First-principles data

cobalt phosphosulfide [Pmn2₁, #31] / RPA@r2SCAN / E_form: -0.63 eV per atom
Cs₂F₆KRh [Fm3̄m, #225] / r2SCAN / E_form: -2.66 eV per atom
Al₄InY [P3̄m1, #164] / SCAN / E_form: -0.25 eV per atom
As₄Ga₂MgSn [I4̄2m, #121] / r2SCAN+D3(BJ) / E_form: -0.40 eV per atom
N₂PtY₂ [I4/mmm, #139] / HSE06 (remark: doubtful: it includes the strain energy of another functional's geometry) / E_form: -1.56 eV per atom
Ti2VGe6 [C222] / AM05 / E_form: -0.46 eV per atom
epsilon-Hf₃N₂ / r2SCAN (remark: doubtful: two programs disagree under PBEsol) / E_form: -1.61 eV per atom
platinum diantimonide [Fm3̄m, #225] / SevenNet-l3i5 (machine-learned potential) / E_form: -0.25 eV per atom; vs experiment: PtSb2 (Pa-3): formation enthalpy = -159.6 kJ/mol (powder, high-temperature direct synthesis calorimetry)
Ir₂Li₃Pd [Cmmm, #65] / r2SCAN+rVV10 (remark: doubtful: it includes the strain energy of another functional's geometry) / E_form: 0.00 eV per atom
Ge₂MoNb [P3m1, #156] / PBEsol / E_form: -0.22 eV per atom
Ba4Mg4CuAg3 [I4mm] / r2SCAN / E_form: -0.14 eV per atom
CaTe₄Tl₂ [Cccm, #66] / LDA / E_form: -0.49 eV per atom